{"compound": "ordered Mg₀.₂₅Cd₀.₇₅S", "space_group": "P4̄3m", "method": "r²SCAN", "cell volume per atom [Å3/atom]": 24.7}
{"compound": "FeB2", "space_group": "P6/mmm", "lab value": "volume = 8.12 Å³/atom (diffraction)", "method": "OFR2", "cell volume per atom [Å3/atom]": 7.2}
{"compound": "Cu2 S3 Te1 V1", "space_group": "Cm", "method": "vdW-DF-cx", "cell volume per atom [Å3/atom]": 21.7}
{"compound": "Mg1 O6 Sr1 Ti2", "space_group": "Fm3̄m", "method": "PBEsol", "cell volume per atom [Å3/atom]": 11.4}
{"compound": "Br3 Cl2 I1 Sc2", "space_group": "P1", "method": "rVV10", "cell volume per atom [Å3/atom]": 31.0}
{"compound": "Br4 Cd1 Cl2 Ir1 Rb1", "space_group": "C2", "method": "PET-MAD-S 1.6 (machine-learned potential)", "cell volume per atom [Å3/atom]": 32.8}
{"compound": "Sn5GeS2Se2Te2", "space_group": "Cm", "method": "PBEsol", "cell volume per atom [Å3/atom]": 26.2}
{"compound": "Sn3GeSi", "space_group": "R3m", "method": "r²SCAN", "cell volume per atom [Å3/atom]": 29.4}
{"compound": "Ga4 Pt3 Y1", "space_group": "P4/mmm", "method": "r²SCAN", "cell volume per atom [Å3/atom]": 18.1}
{"compound": "TiTaCo2Si2", "space_group": "Amm2", "system": "-1.2% biaxial strain in the (010) plane", "method": "r2SCAN+SOC", "cell volume per atom [Å3/atom]": 12.9}
{"compound": "L12 TiPd3", "space_group": "Pm-3m", "system": "+2% biaxial strain in the (001) plane", "lab value": "unstrained TiPd3 (Pm-3m): volume = 13.94 Å³/atom (diffraction)", "method": "WC", "cell volume per atom [Å3/atom]": 14.7}
{"compound": "Zr2TaRh", "space_group": "Cmmm", "method": "r2SCAN+D3(BJ)", "cell volume per atom [Å3/atom]": 18.6}
{"compound": "wolframite indium orthoniobate", "lab value": "volume = 11.96 Å³/atom (diffraction)", "method": "LDA", "cell volume per atom [Å3/atom]": 11.6}
{"compound": "Al2 As2 In1 N1", "space_group": "Cm", "method": "PET-OMat-S (machine-learned potential)", "cell volume per atom [Å3/atom]": 19.8}
{"compound": "Si", "space_group": "Ia-3", "lab value": "volume = 18.26 Å³/atom (diffraction)", "method": "spline MEAM (force field)", "cell volume per atom [Å3/atom]": 17.2}
{"compound": "As1 Ga4 N1 P2", "space_group": "Pmm2", "method": "GFN1-xTB (tight binding)", "cell volume per atom [Å3/atom]": 20.2}
{"compound": "Pt1 Rh2 Sc1", "space_group": "P4/mmm", "method": "HSE06", "cell volume per atom [Å3/atom]": 15.0}
{"compound": "Al5 As4 Ga3 Sb4", "space_group": "R3m", "method": "PET-OMAD-S (machine-learned potential)", "cell volume per atom [Å3/atom]": 25.8}
{"compound": "MgCdZn2O4", "space_group": "R3m", "method": "r²SCAN", "cell volume per atom [Å3/atom]": 12.8}
{"compound": "Be2Sn2P3As", "space_group": "C2", "system": "+1.2% biaxial strain in the (001) plane", "method": "r²SCAN", "cell volume per atom [Å3/atom]": 20.8}
{"compound": "monoclinic aluminum orthoniobate", "method": "r²SCAN", "cell volume per atom [Å3/atom]": 11.8}
{"compound": "ordered BeSe₀.₅Te₀.₅", "space_group": "I4̄2d", "system": "ε_biax = +1.5% in the (100) plane", "method": "PBEsol", "cell volume per atom [Å3/atom]": 19.7}
{"compound": "In2 Ti1 Zn1", "space_group": "P4/mmm", "method": "PET-OMat-S (machine-learned potential)", "cell volume per atom [Å3/atom]": 19.1}
{"compound": "Ga3 Se2 Te1", "space_group": "Cm", "system": "ε_biax = +1% in the (001) plane", "method": "r2SCAN+D3(BJ)", "cell volume per atom [Å3/atom]": 27.1}
{"compound": "Cu7 Ga1", "space_group": "Fm3̄m", "method": "r²SCAN", "cell volume per atom [Å3/atom]": 11.8}
{"compound": "InGaAl4P6", "space_group": "P3m1", "system": "-3% biaxial strain in the (0001) plane", "method": "PBEsol", "cell volume per atom [Å3/atom]": 20.3}
{"compound": "As6 B2 Ga1 In3", "space_group": "P3m1", "method": "r2SCAN+D4", "cell volume per atom [Å3/atom]": 22.2}
{"compound": "SiTe2", "space_group": "P21/c", "method": "r2SCAN+D3(BJ)", "cell volume per atom [Å3/atom]": 33.7}
{"compound": "Cr1 Mg1 Ti2", "space_group": "P4/mmm", "method": "HSE06", "cell volume per atom [Å3/atom]": 16.7}
{"compound": "Li2CdIn", "space_group": "F-43m", "method": "SevenNet-l3i5 (machine-learned potential)", "cell volume per atom [Å3/atom]": 19.6}
{"compound": "Mg5 N2 Sb2 Sr1", "space_group": "I4/mmm", "method": "LDA", "cell volume per atom [Å3/atom]": 17.5}
{"compound": "Br1 Cl1 Cs4 H2", "space_group": "P2/m", "system": "at 6 gigapascals", "method": "HSE06", "cell volume per atom [Å3/atom]": 29.0}